{"formula": "tetragonal CuGeZr₄(332) surface", "sg": "P4/mcc", "xc": "r2SCAN", "electron work function [eV]": 3.91}
{"formula": "tetragonal HgSe₄SnTl₂", "sg": "I4̄2m", "xc": "HSE06", "formation energy [eV/atom]": -0.42}
{"formula": "orthorhombic S₃SnSr(101) surface", "sg": "Pnma", "xc": "r2SCAN", "specific surface energy [J/m^2]": 0.47}
{"formula": "hexagonal BeHf₆Sb₂", "sg": "P6̄2m", "xc": "r2SCAN+rVV10", "modulus of elasticity in shear [GPa]": 82, "Young's modulus [GPa]": 204}
{"formula": "tetragonal ordered Mg₀.₂₅Zn₀.₇₅Te", "sg": "I4̄2m", "xc": "DD-r2SCANH with spin-orbit coupling", "computed energy band gap [eV]": 2.46, "experimental value": "Mg0.25Zn0.75Te (alloy, F-43m): band gap = 2.4 eV (UV-vis-NIR transmittance)"}
{"formula": "Ni3CdN", "sg": "Pm-3m", "xc": "LDA", "formation energy [eV/atom]": -0.24}
{"formula": "trigonal ordered In₀.₅Al₀.₅N(011̄3) surface", "sg": "P3m1", "xc": "r2SCAN+rVV10", "remark": "may be polar", "specific surface energy [J/m^2]": 2.13}
{"formula": "orthorhombic KLuMgSe₃", "sg": "Cmcm", "xc": "an estimate of Ce³⁺'s light (r2SCAN+U ΔSCF and a learned potential's force constants, scaled to measurement)", "estimated Ce³⁺ 5d→4f emission energy [eV]": 2.54}
{"formula": "rhombohedral I₂Pb₂Se", "sg": "R3̄m", "xc": "r2SCAN+rVV10", "magnetization M [μB per atom]": 0.00}
{"formula": "tetragonal DySbZr(001) surface", "sg": "I4/mmm", "xc": "RPBE", "E_ads(H) from RPBE [eV]": -0.28, "E_ads(S) from RPBE [eV]": -1.99, "RPBE adsorption energy difference E_ads(H) − E_ads(S) [eV]": 1.71}
{"formula": "CdGaSbTe", "sg": "R3m", "case": "interstitial Ag", "xc": "a hydrogen-like model (on r2SCAN+rVV10's band mass)", "remark": "a hydrogen-like estimate", "donor ionization energy [eV]": 0.00, "deepest defect level measured from the nearest band edge [eV]": 0.00}
{"formula": "tetragonal K₃NaSe₈Sn₃", "sg": "P4/nbm", "xc": "HSE06", "computed min. direct gap [eV]": 2.43, "computed band gap with SOC [eV]": 2.32, "experimental value": "K3NaSe8Sn3 (tetragonal): band gap = 2.2 eV"}
{"formula": "hexagonal GeHf₂N", "sg": "P6₃/mmc", "case": "compare: mixture", "xc": "RPBE", "volume calculated with the RPBE functional [Å3/atom]": 15.72, "ΔEf (RPBE) [eV/atom]": -0.961}
{"formula": "triclinic O₁₈Ta₃Y₇", "sg": "P1̄", "xc": "r2SCAN", "modulus of elasticity in shear [GPa]": 88, "Young's modulus [GPa]": 225}
{"formula": "(CS2)(S12)", "sg": "R-3m", "xc": "the study of doping limits (r2SCAN+rVV10, against HSE06's band edges)", "E_CBM − E_pin for n-type doping [eV]": 0.90, "lowest Fermi level attainable by p-type doping, referenced to the VBM [eV]": -0.08, "larger of the doping-limit offsets EC − E_lim(n) and E_lim(p) − EV [eV]": 0.90}
{"formula": "orthorhombic AgBiGeTe₃", "sg": "Imm2", "xc": "r2SCAN+rVV10", "volume [Å3/atom]": 28.3}